Computed values

[HSE06 hybrid DFT] zinc-blende ZnS, (110) face, 7.6 Å film: theoretical band gap = 3.72 eV; vs expt.: bulk ZnS (sphalerite, F-43m): band gap 3.6 eV
[HSE06@PBE] Ta2Se5 (space group Pmmn), sheet, 2 layers: theoretical band gap = 1.43 eV
[rev-vdW-DF2] GaAlO3 (space group R3m), sheet, 1 layer: theoretical band gap = 1.47 eV; vs expt.: GaAlO3 (alloy, R-3c): band gap 6.45 eV (film, XPS energy-loss onset)
[HSE06 hybrid DFT] Cd₂GeO₈PbZn₂ (space group Pmm2, #25): theoretical band gap = 1.50 eV
[PBE0@PBE] ZrO2 (space group P42/nmc), (100) surface, 9.1 Å film: theoretical band gap = 5.47 eV; vs expt.: bulk ZrO2 (tetragonal, P42/nmc): band gap 5.78 eV (direct)
[HSE06@PBE] KBiS2 (space group R-3m), (11-20) surface, 8.2 Å film: theoretical band gap = 2.71 eV; vs expt.: bulk KBiS2 (R-3m): band gap 1.55 eV (powder, diffuse reflectance)
[WC] rhombohedral Sb (space group R-3m), (11-20) surface, 8.8 Å film: theoretical band gap = 0.00 eV; vs expt.: bulk Sb (amorphous): band gap 0.1 eV
[RPBE] Al₂C₂Ca (space group P2/m, #10): theoretical band gap = 0.00 eV
[HSE06@PBE] GaInO₃ (space group R3̄, #148), (0001) face, 9.4 Å film: theoretical band gap = 3.48 eV; vs expt.: bulk GaInO3 (β-Ga2O3 type, C2/m): band gap 3.3 eV (approximate)
[DFT (PBE)] CsCl-type AgMg, (110) face, 13.9 Å film: theoretical band gap = 0.00 eV; vs expt.: bulk AgMg (Pm-3m): band gap 0 eV (metallic, no gap)
[HSE06@PBE] H-LaBO3 (space group P21/m), (010) surface, 5.1 Å film: theoretical band gap = 5.88 eV
[DFT-LDA] AlInSeTe (space group Pm, #6): theoretical band gap = 0.48 eV
[r2SCAN0] AgCuGa₂Se₄ (space group I4̄, #82): theoretical band gap = 2.20 eV
[HSE06@PBE] WMoSe4 (space group Pmma), sheet, 3 layers: theoretical band gap = 1.44 eV; vs expt.: Mo0.5W0.5Se2 (monolayer, P63/mmc): optical gap 1.57 eV (monolayer, 300 K, photoluminescence)
[PBE0@PBE] cubic indium phosphide (space group F4̄3m, #216), (110) face, 8.4 Å film: theoretical band gap = 2.45 eV; vs expt.: bulk InP (sphalerite, F-43m): band gap 1.3 eV
[HSE06+D3(BJ)] CdI2-type magnesium iodide, nanosheet, 2 layers: theoretical band gap = 4.55 eV